Calculated properties

formula & symmetry & system & experiment & functional & remark & result \\
\hline
Ti2PbSrO6 & P4/mmm, tetragonal & at 12 GPa & - & DFT-r2SCAN & - & hole mass (harmonic mean over directions) 0.823 m_e \\
LiInO & P4/mmm, tetragonal & at 2.5 GPa & - & MS2 & - & theoretical band gap 0.00 eV \\
zinc silicon nitride (ZnSiN2) & R3m, rhombohedral & at 5 GPa & - & MS2 & - & volume 10.1 Å³/atom \\
ferroselite (iron diselenide) & - & +1.5% strain applied along the [001] axis & - & mBJ & doubtful & theoretical smallest direct gap 1.508 eV \\
Si2CN4 & Aea2, orthorhombic & ε_biax = -2.4% in the (001) plane & - & GFN1-xTB (tight binding) & - & energy relative to the unstrained cell 16.35 meV/atom; mean in-plane stress, positive in tension -7.498 GPa \\
HfGeSi4N8 & I-4, tetragonal & - & - & DFT-PBE & doubtful & energy of formation -0.76 eV/atom \\
rock-salt zirconium nitride & Fm-3m, cubic & (001) biaxial strain, ε∥ = +3%, ε⊥ = 0 & unstrained ZrN (Fm-3m): band gap 0 eV (a metal, no gap) & DFT-PBE & - & theoretical band gap 0.00 eV \\
cubic LaAlO3 & Pm-3m & +2% biaxial strain in the (111) plane & unstrained LaAlO3 (R-3c): band gap 5.6 eV (single crystal, optical measurement) & PBE+SOC & - & theoretical smallest direct gap 3.411 eV \\